We ran PET-OMat-S (machine-learned potential) on tungsten diboride [R-3m] and found that its volume is 10 Å³/atom. In experiments on WB2 (P6/mmm), the volume is 8.03 Å³/atom (diffraction). When Cd2Zn3S3Se2(11-20) [R3m] (film thickness 6.0 Å) is calculated with DFT (PBEsol), the electron affinity is 3.9 eV. When ScSH(11-20) [P-6m2] (film thickness 3.5 Å) is calculated with HSE03, the computed band gap is 1.2 eV. We ran HSE06+D3(BJ) on Cu2MoCl6 [R-3] and found that its net magnetic moment is 0.2 μB/atom.